Computed values

When rhombohedral K2Sn2O3 (R-3m) is calculated with DFT (LDA), the energy of formation is -1.57 eV/atom.
When MgLiP (P-62m) is calculated with r²SCAN0, the calculated widest gap near the Fermi level is 1.848 eV and the calculated gap between filled and empty levels is 1.848 eV. Experimentally, MgLiP (cubic MgAgAs type (C1b, half-Heusler), F-43m) has a band gap of 2.3 eV (powder, 300 K, UV-Vis diffuse reflectance).
When Hf2W3Ti3Si8 (Pmm2) is calculated with DFT-PBEsol, the calculated band gap is 0.00 eV.
When the (100) surface of RuCoSi2 (P21) (4.6 Å film) is calculated with DFT (LDA), the net moment is 0.00 μB/atom.